First-principles data

| Crystal | Space group | lab value | Theory | Result |
|---|---|---|---|---|
| Sr2IrO4 | I4/mmm, No. 139 | a = 3.89, c = 12.92 Å (K2MgF4 type) | DFT (PBE) | mass density 7.181 g/cc; average nearest-neighbor distance 2.137 angstrom; unit-cell parameter a 3.955 angstrom; cell parameter along the c axis 12.76 angstrom; ⟨dNN⟩ (Ir site, 6-fold coordination) 2.011 angstrom |
| Ta2O5 | Cm, No. 8 | Ta2O5 (Pmmm): volume 12.73 Å³/atom (diffraction) | MACE-MPA-0 (machine-learned potential) | volume 13.2 Å³ per atom |